Calculated properties

formula; symmetry; method; mean atomic volume [Å^3/atom]; measured
Mo2RuNi; Pmm2; PET-OMat-S (machine-learned potential); 14; -
3R-tantalum(IV) selenide; -; r2SCAN+rVV10; 22; TaSe2 (P63/mmc): volume 21.75 Å³/atom (diffraction)
Sr-Mg-Y compound SrMg2Y; #123; LDA; 29; -
Ru-Pd-Ga-Al compound RuPdGaAl; #216; optB88-vdW; 14; -